First-principles data

According to GW (G0W0@LDA), ordered Sn0.5Si0.5O2 (Cmmm) (+1.5% (010) biaxial strain, out-of-plane dimension fixed) has a computed band gap of 3.76 eV.
According to LDA, BVCSi (R3m) (same cell size and shape as BVCGe) has a mean Fermi velocity of 1.977 10⁵ m/s.
According to PBEsol, PbCsBr2I (Imma) (Imma-ordered) has an energy relative to the P4/mmm order of 0.943 meV/atom.
At the TPSS level, tetragonal WO3 (P4/nmm) shows a computed smallest direct gap of 0.696 eV. Experimentally, WO3 (P21/c) has a smallest direct gap of 3.5 eV (direct optical gap, photoelectrochemical).
At the PBE level, TaAl (P4/mmm) (remark: without LO-TO splitting) shows a top optical phonon of 294 cm-1.
According to rev-vdW-DF2, W2V2Se3Te5 (P3m1) has a volume of 23.3 Å³/atom.
According to PBE, WLa2Te6 (R-3) (under 1.5 GPa pressure) has a density of states within about 0.2 eV of the Fermi level of 0.706 states/eV per atom.
According to PW91, Zr2V (P-6m2) (on the lattice of Ti2V) has a density of states within about 0.2 eV of the Fermi level of 1.139 states/eV per atom and a mean Fermi velocity of 2.987 10⁵ m/s.
According to optB88-vdW, Zn2Ni2SbAs (P4mm) has an energy of formation of -0.04 eV/atom.
At the LDA level, ordered InSb0.25P0.75 (P-43m) (remark: doubtful: it includes the strain energy of another functional's geometry) shows an energy of formation of -0.15 eV/atom.
At the PBEsol level, AlGaNSb (Pmm2) (remark: without LO-TO splitting) shows a top optical phonon of 714 cm-1.
According to rev-vdW-DF2, rhombohedral MoS2 has a lattice constant a of 3.170 Å, a lattice constant c of 18.38 Å, a density of 4.985 g/cm³ and a mean distance to the nearest neighbour of 2.409 Å. As measured, MoS2 (R3m) has a = 3.16, c = 18.45 Å (rhombohedral) and a density of 5.0098 g/cm³ (3R, single crystal).
According to PBEsol, ZrBaO3 (I4/mcm) has a mean electron mass of 0.48 m_e.
According to r2SCAN, a 2D sheet of BSb (remark: without LO-TO splitting) has a top optical phonon of 720 cm-1.
According to PBE+U, MnHgF4 (I4/mcm) has a largest spin moment on one atom of 4.690 μB.
According to r2SCAN, Heusler Ru2HfSn (Fm-3m) has a computed band gap of 0.00 eV.
According to MACE-MPA-0 (machine-learned potential), Au3TlO2 (P-3m1) (remark: doubtful: it relaxed to a cell whose proportions differ from the given one's by over 8%) has an elastic constant C44 of 3.84 GPa, a Poisson's ratio (Hill average) of 0.355, a longitudinal speed of sound in a polycrystal of 1.502 km/s, a transverse speed of sound in a polycrystal of 0.712 km/s and an elastic Debye temperature of 82.92 K.
According to HSEsol, a 2D sheet of CuI (uniaxial ΔL/L0 = -1.5% along the in-plane direction orthogonal to a shortest lattice vector) has a computed band gap of 3.34 eV.
At the PET-MAD-S 1.6 (machine-learned potential) level, MoW2VSi8 (P2/m) (+1% (010) biaxial strain) shows a volume of 13.3 Å³/atom.
At the PET-OMat-S (machine-learned potential) level, ordered Sn0.2Si0.3Ge0.5 (C2) shows a bulk modulus of 58 GPa.
According to PBE, rock-salt HfN (-2.4% (001) biaxial strain) has a volume of 11.2 Å³/atom. Experimentally, unstrained HfN (Fm-3m) has a volume of 11.53 Å³/atom (diffraction).
At the rev-vdW-DF2 level, TiPbBr6 (P312) shows a bulk modulus of 11 GPa.
At the vdW-DF-cx level, Ti4Co7Ge3Si3 (R3m) shows a density of states within about 0.4 eV of the Fermi level of 0.728 states/eV per atom.
At the PBEsol level, Ti2Ta3C3Si2 (R3m) shows a lattice constant a of 3.081 Å, a lattice constant c of 47.03 Å, a density of 9.417 g/cm³ and a mean distance to the nearest neighbour of 2.253 Å.